DFT results

compound; space group; system; measured; functional; cell volume per atom [Å³ per atom]
KH2N; P21/m, No. 11; -; volume = 13.86 Å³/atom (diffraction); r2SCAN meta-GGA; 13
Zn4SeSPo2; I-4, No. 82; -; -; PET-MAD-S 1.6+D3(BJ) (machine-learned potential); 25
MgYPd2; P4/mmm, No. 123; -; -; TM; 18
BeCd3S4; P-43m, No. 215; -; -; r2SCAN meta-GGA; 22
AgH; P63/mmc, No. 194; -; -; DFT (PBEsol); 10
Sr2CuSi; Amm2, No. 38; -; -; MACE-MPA-0 (machine-learned potential); 29
Rb2Ga2SiGe; Amm2, No. 38; -; -; r2SCAN meta-GGA; 30
Cu10InSn; C2/m, No. 12; -0.8% biaxial strain in the (010) plane; -; HSE12s; 14
BaZn3Si; R3m, No. 160; -; -; DFT-LDA; 21
Pb2CuO2F2; I4/mmm, No. 139; -; -; SevenNet-l3i5 (machine-learned potential); 15
LiSnBi; R-3m, No. 166; -; -; SevenNet-0 (machine-learned potential); 29
CsLiMgO2; C2/m, No. 12; -; -; DFT-LDA; 14
NbSe2; C2/m; -; NbSe2 (P-6m2): volume = 22.24 Å³/atom (diffraction); r2SCAN+D3(BJ); 22
PbLaS2F; P4/nmm, No. 129; -; -; vdW-DF-cx; 24
Cd3HgSeTe3; R3m, No. 160; -; -; Stillinger-Weber (force field); 32
Na2ZrSe3; C2/m, No. 12; -; volume = 23.81 Å³/atom (diffraction); PET-OMAD-S (machine-learned potential); 24